Substitutional gold on the tin site (site 2 of 2) in PbSn₂O₃ (space group P2₁/m, no. 11) (site fraction 1/8) was studied in LDA (remark: doubtful: it includes the strain energy of another functional's geometry), where its substitutional energy equals 3.2 eV.
The (1 1 0) face of hafnon (HfSiO₄) (6.9 Å thick film) was studied in PET-OMat-S (machine-learned potential), where its surface formation energy equals 1.2 J/m^2.
Within PBE, SnCSi₆ (space group P-42m, no. 111) is found to have a cell length a of 5.382 Å and a lattice parameter c of 5.262 Å.
Within PBEsol, MgZnSe2 (space group P3m1) is found to have a calculated maximum bandgap in the neighbourhood of the Fermi energy of 1.571 eV and a calculated E_gap (HOMO-LUMO) of 1.571 eV.
Substitutional phosphorus on the selenium site (site 1 of 6) in W₃MoSe₆Te₂ (space group P3m1, no. 156) (x_P = 5.56%) was studied in rev-vdW-DF2, where its calculated E_gap (HOMO-LUMO) equals 0.000 eV.
Substitutional cobalt on the nickel site in PdNi (space group P-6m2, no. 187) (site fraction 1/18) was studied in PBEsol (remark: doubtful), where its M_tot per cell equals 18.35 μB.
the LiBi₂ (0 1 0) surface (space group Cmcm, no. 63) (15.3 Å thick film) was studied in MACE-MPA-0 (machine-learned potential), where its surface formation energy equals 0.4 J/m^2.
Within r²SCAN, a neutral native oxygen interstitial in YScTa₂O₈ (space group P2, no. 3) (24 atoms/cell) is found to have a largest displacement of a host atom of 0.947 Å.
The (010) surface of Hf2ZrCN2 (space group Imm2) (6.8 Å film) was studied in PBE, where its N(E) within ~0.2 eV of EF equals 0.245 states/eV per atom.
zinc-blende AlAs (space group F-43m) was studied in PBEsol+D3(BJ)-ATM, where its atomic volume equals 22 Å³/atom. In the lab, AlAs (F-43m) shows a volume of 22.67 Å³/atom (diffraction).
Within PBEsol, ZrTiO₄ (space group Pc, no. 7) is found to have a mean Zr–neighbor distance (7 nearest neighbors) of 2.140 Å.
The (001) surface of TiGeSi (space group C2/c) (10.7 Å film) was studied in LDA, where its E_vac − EF equals 4.1 eV.
Within PBE, the Ba₂MnO₃ (0 0 1) surface (space group C2/c, no. 15) (12.7 Å thick film) (remark: not the ground state) is found to have a total magnetic moment per atom of 0.8 Bohr magnetons per atom.
LiNbO3-type MgSiO₃ was studied in rigid-ion Morse (force field), where its C44 equals 77.36 GPa, its νH equals 0.305, its aggregate compressional wave velocity VP equals 9.423 km/s, its S-wave velocity of the polycrystalline material equals 4.990 km/s and its Debye temperature from elastic constants equals 801.4 K. Experiment gives MgSiO3 (enstatite, Pbca) a Debye temperature of 731 K (298 K, from elastic constants, from room-temperature elastic moduli). Experiment gives MgSiO3 (orthorhombic) a Poisson's ratio of 0.216 (single crystal, 298 K, Hill average from single-crystal elastic constants, Brillouin scattering). Experiment gives MgSiO3 (perovskite, Pnma) a longitudinal speed of sound of 10.86 km/s (298 K, ultrasonic) and a transverse speed of sound of 6.57 km/s (298 K, Brillouin scattering).
Ti substituting for Bi in Cs2AgBiCl6 double perovskite (space group Fm-3m) (1 in 4) was studied in PBE, where its M_tot per cell equals 0.998 μB and its maximum spin magnetic moment on a single atom equals 0.883 μB.
Within PW91, the (10-10) surface of hcp Al (space group P63/mmc) (7.4 Å film) is found to have an E_vac − EF of 4.5 eV. Measurements on Al (phase not stated) find a work function of 4.28 eV (electrode, literature value used for barrier calculation).